First-principles data

When trigonal LiVTe2 (P-3m1) is calculated with GGA-PBE, the total magnetic moment per atom is 0.50 μ_B/atom.

When monoclinic Na3NbO4 (P2/c) is calculated with GGA-PBE, the calculated energy gap is 3.90 eV.

Experimentally, TlGaSe2 (monoclinic, C2/c) has a band gap of 1.95 eV (indirect). When tetragonal TlGaSe2 (I-4m2) is calculated with HSE, the calculated energy gap is 1.45 eV.

As measured, Tl2SiF6 (Fm-3m) has a density of 5.72 g/cm³. When cubic Tl2SiF6 (Fm-3m) is calculated with r²SCAN, the theoretical density is 6.08 g cm⁻³, the energy relative to competing phases is -53 meV atom⁻¹ and the cohesive energy (E_coh) is 4.44 eV per atom.

When rhombohedral CoV3O6 (R3) is calculated with r2SCAN+rVV10, the ΔEf is -2.42 eV per atom.

We ran GGA-PBE on B19 TiPt (Pmma) and found that its total magnetic moment per atom is 0.00 μ_B/atom.

When NiCr2O4 (I41/amd) (double counting: following, kelvin: 600) is calculated with PBEsol+DMFT at 600 K, the proportion of states on the magnetic ions at the poorer edge of the DMFT band gap, defined as 0 if the gap is absent or set by a broad band is 54 %.

Measurements on KClO4 (Pnma) find a volume of 14.80 Å³/atom (120 K, diffraction). We ran rev-vdW-DF2 on tetragonal KClO4 (I41/a) and found that its mean atomic volume is 15.0 Å³ per atom.

We ran r²SCAN on trigonal Sc2Zr2B5C (P-3m1) and found that its calculated energy gap is 0.00 eV.

When CdBrCl (R3m) is calculated with GGA-PBE, the mean atomic volume is 32.1 Å³ per atom.

We ran GGA-PBE on orthorhombic LiPdHg2Bi2 (F222) and found that its ΔEf is -0.22 eV per atom.

We ran HSEsol on InAlS3 (P61) and found that its ΔEf is -0.96 eV per atom.